Crystal  Space group  Case  Theory  Remark  Result  measured
Sc2HfIn3  P4/mmm  -  PBEsol  -  volume 21.2 Å³ per atom  -
ordered Hf0.5Zr0.5RuSb  P-4m2, tetragonal  +1.2% uniaxial strain along [110]  PBEsol  -  lowest optical phonon at the zone centre (negative if imaginary) 90.64 cm⁻¹  -
BaAu2Zn2  I4/mmm, tetragonal  -  HSE06  without LO-TO splitting  top optical phonon 139 cm⁻¹  -
Sn3MgO4  Amm2, orthorhombic  +1.5% shear strain between [010] and [100]  DD-RSH-CAM  -  calculated smallest direct gap 3.381 eV  -
ThCr2Si2-type LaCo2P2  -  at 4 GPa  LDA  -  density of states within about 0.2 eV of the Fermi level 0.820 states/eV per atom; spin polarisation near the Fermi level 17.92 %; largest spin moment on one atom 0.411 μB  LaCo2P2 (tetragonal, I4/mmm) at ambient pressure: ordered moment 0.4 μB (for Co)
Cu2CdPbS2Se2  Fmm2, orthorhombic  -  PET-OMat-S (machine-learned potential)  -  bulk modulus 54 GPa  -
Ni2CuAl  Pmmm, orthorhombic  -  MACE-MPA-0 (machine-learned potential)  without LO-TO splitting  top optical phonon 294 cm⁻¹  -
NbVSe5  C2, monoclinic  -  rev-vdW-DF2  -  volume 22.3 Å³ per atom  -